{"compound": "Nb2Pt9Al", "space_group": "#123", "system": "neutral missing platinum atom (site 3 of 4), 24-atom simulation cell", "method": "r2SCAN+SOC", "remark": "doubtful: the average over energy may be far from the value at the Fermi level itself, and can even change the other way", "density of electronic states g(E) within roughly 0.4 eV on either side of the Fermi level [states/eV per atom]": 0.608}
{"compound": "YInSe3", "space_group": "R3m", "system": "sheet, 1 layer", "method": "DFT-LDA", "remark": "doubtful", "conduction band minimum below the vacuum level [eV]": 4.6}
{"compound": "(10-10) Ca3NiIn3Ge2 surface", "space_group": "#189", "system": "thickness t = 6.3 Å", "method": "PBEsol+DMFT", "largest screened d-shell local moment in the paramagnetic phase [μB]": 0.089, "maximum short-time (τ = 0) d-shell moment [μB]": 0.959, "m*/m_band": 1.059}
{"compound": "Ga4BiSb3S8", "space_group": "R-3m", "method": "PET-OMat-S (machine-learned potential)", "mean atomic volume [Å³ per atom]": 23}
{"compound": "beta′-MoO3", "space_group": "P21/c", "observed": "MoO3 (orthorhombic layered, Pnma): band gap = 3.0 eV", "method": "DD-r2SCANH", "calculated largest eigenvalue gap in the neighborhood of the Fermi level [eV]": 3.272, "calculated energy separation between the highest filled and lowest empty states [eV]": 3.272}
{"compound": "FeBiO4", "space_group": "Cmmm", "method": "DFT-LDA", "density of electronic states g(E) within roughly 0.4 eV on either side of the Fermi level [states/eV per atom]": 0.348, "near-EF spin polarization [%]": -1.28, "largest local magnetic moment (spin contribution) [μB]": 3.848}
{"compound": "WMoVSe6", "space_group": "#8", "method": "rVV10", "density of electronic states g(E) within roughly 0.2 eV on either side of the Fermi level [states/eV per atom]": 0.287, "near-EF spin polarization [%]": -18.20, "largest local magnetic moment (spin contribution) [μB]": 0.606}
{"compound": "HfSn4S3Se7", "space_group": "#156", "system": "neutral antisite sulfur on the selenium sublattice (site 3 of 7), 45-atom cell, chemical potentials of the pure elements", "method": "HSE06+D3(BJ)", "remark": "doubtful: it includes the strain energy of another functional's geometry", "formation energy [eV]": -0.2}
{"compound": "(11-20) Ti2PtNiAl2 surface", "space_group": "#187", "system": "thickness t = 6.5 Å", "method": "r2SCAN+rVV10", "work function Φ [eV]": 4.8}
{"compound": "TiNi4Cu", "space_group": "F-43m", "system": "Mo substituting for Ti, 1 in 4", "method": "r2SCAN+SOC", "density of electronic states g(E) within roughly 0.4 eV on either side of the Fermi level [states/eV per atom]": 0.737}
{"compound": "IrNiGe2Si2", "space_group": "#166", "system": "aluminum-on-germanium substitution, 1 of 8 replaced", "method": "revTPSS", "remark": "doubtful: it includes the strain energy of another functional's geometry", "ΔE_sub [eV]": -0.7}
{"compound": "NbRhAs2", "space_group": "#62", "system": "gold-on-rhodium substitution, 1 of 8 replaced", "method": "r2SCAN meta-GGA", "density of electronic states g(E) within roughly 0.4 eV on either side of the Fermi level [states/eV per atom]": 0.376}
{"compound": "AgAlSiS4", "space_group": "I-4", "method": "GGA-PBEsol", "calculated largest eigenvalue gap in the neighborhood of the Fermi level [eV]": 2.796, "calculated energy separation between the highest filled and lowest empty states [eV]": 2.796}
{"compound": "Sr2Ta2O7", "space_group": "C2/m", "system": "(110) surface, 16.7 Å film", "method": "GGA-PBEsol", "specific surface energy [J m-2]": 0.6}
{"compound": "wolframite-type GaTaO4", "system": "bromine-on-oxygen substitution (next to 2 Ga and 1 Ta), 1 of 16 replaced", "method": "GGA-PBEsol", "ΔE_sub [eV]": 5.9}
{"compound": "(10-10) VCu2 surface", "space_group": "#191", "system": "thickness t = 7.2 Å", "method": "r2SCAN meta-GGA", "average nearest-neighbor distance [Å]": 2.390, "separation of the film's two opposite outermost atomic planes [Å]": 5.973, "minimum interatomic distance [Å]": 2.385}
{"compound": "akimotoite (MgSiO3)", "space_group": "R-3", "system": "Se substituting for Mg, 1 in 14", "method": "r2SCAN+rVV10", "ΔE_sub [eV]": 9.3}
{"compound": "(010) La2AlSi surface", "space_group": "#38", "system": "thickness t = 11.2 Å", "method": "HSE06 hybrid DFT", "remark": "doubtful: it includes the strain energy of another functional's geometry", "specific surface energy [J m-2]": 1.2}
{"compound": "ordered In0.5Ga0.25Al0.25P0.25As0.75", "space_group": "#42", "method": "GGA-PBEsol", "formation energy [eV atom⁻¹]": -0.3}
{"compound": "zinc-blende BePo", "method": "r2SCAN meta-GGA", "formation energy [eV atom⁻¹]": -0.1}
{"compound": "(100) YRuSb2 surface", "space_group": "#129", "system": "thickness t = 13.0 Å", "method": "r2SCAN meta-GGA", "average nearest-neighbor distance [Å]": 2.769, "separation of the film's two opposite outermost atomic planes [Å]": 11.66, "minimum interatomic distance [Å]": 2.531}
{"compound": "V5W4Ru", "space_group": "#123", "method": "r2SCAN+D3(BJ)-ATM", "formation energy [eV atom⁻¹]": -0.2}
{"compound": "FeCo3Pd2", "space_group": "#164", "method": "EAM (force field)", "C44 [GPa]": 52.94, "Poisson's ratio νH in the Hill approximation": 0.351, "longitudinal sound speed in the polycrystalline material [km s⁻¹]": 5.057, "transverse wave speed cT in a polycrystalline solid [km s⁻¹]": 2.425, "ΘD (elastic) [K]": 348.4}
{"compound": "ordered MoS1.5Se0.5", "space_group": "#26", "observed": "MoS1.5Se0.5 (alloy, P63/mmc): optical gap = 1.79 eV (1 layer, photoluminescence)", "method": "evGW0@r2SCAN", "calculated largest eigenvalue gap in the neighborhood of the Fermi level [eV]": 1.366, "calculated energy separation between the highest filled and lowest empty states [eV]": 1.366}